Calculated properties

Crystal	Space group	System	Method	Remark	Result	experiment
CdMgSeTe	R3m	-	hybrid DFT (HSE06)	-	volume 31 Å3/atom	-
Ga3NP2	P63mc	-	DFT-PBEsol	-	volume 17 Å3/atom	-
PdScSi	P63/mmc	-	hybrid DFT (HSE06)	doubtful: it includes the strain energy of another functional's geometry	heat of formation -1.0 eV atom⁻¹	-
TlYSe2	P63/mmc	-1% equibiaxial strain in (0001)	DFT (r2SCAN)	-	E_strained − E_unstrained 1.532 meV/atom; mean in-plane normal stress in the tension-positive convention -0.854 GPa	-
TiHf2Nb3C3	R3	-	r2SCAN+SOC	-	volume 15 Å3/atom	-
ZrTiSeTe3	P3m1	-	DFT (r2SCAN)	doubtful: it includes the strain energy of another functional's geometry	heat of formation -1.0 eV atom⁻¹	-
Al2VTi5C4	P-3m1	-	hybrid DFT (HSE06)	-	heat of formation -0.9 eV atom⁻¹	-
Ba3SiO	Imma	-	DFT-PBEsol	doubtful	shear modulus (VRH average) 10.44 GPa; VRH Young's modulus 28.94 GPa; Poisson's ratio from the Hill-averaged bulk and shear moduli 0.386; vL (polycrystal) 3.312 km/s; transverse elastic wave velocity in the polycrystal 1.426 km/s; Debye temperature from elastic constants 155.2 K	-
Ti2NiTa	P4/mmm	-	hybrid DFT (HSE06)	-	heat of formation -0.2 eV atom⁻¹	-
Cs2AgRhF6	Fm-3m	-	PET-MAD-S 1.6+D3(BJ) (machine-learned potential)	-	vL (polycrystal) 3.672 km/s; transverse elastic wave velocity in the polycrystal 1.692 km/s; Debye temperature from elastic constants 220.0 K	-
GaLaOS2	Pbcm	-	DFT (LDA)	doubtful: it includes the strain energy of another functional's geometry	heat of formation -2.1 eV atom⁻¹	-
HfSn2S5Se	Cm	-	DFT (r2SCAN)	-	calculated VBM–CBM gap 0.8 eV	-
cubic BaTiO3	Pm-3m	-	DFT-PBEsol	-	volume 13 Å3/atom	volume 12.87 Å³/atom (diffraction)
BaSrAgBi	F-43m	-	GW (G₀W₀@HSE06)	-	calculated direct band gap 0.764 eV	-
magnesium boronitride	P4/mmm	uniaxial strain ∥ [001]: -1.2%	DFT (r2SCAN)	-	E_strained − E_unstrained 1.321 meV/atom; uniaxial tensile stress (negative in compression) -3.310 GPa	-
Rb4I3BrF4	Amm2	ε = +1.5% along [001], all other strain components zero	SCAN+rVV10	-	calculated VBM–CBM gap 1.7 eV	-